DFT results

Measurements on NbSe2 (P63/mmc) find a volume of 21.44 Å³/atom (diffraction). With r2SCAN+rVV10, we obtain for 2H-niobium(IV) selenide a volume per atom of 22.6 Å3/atom.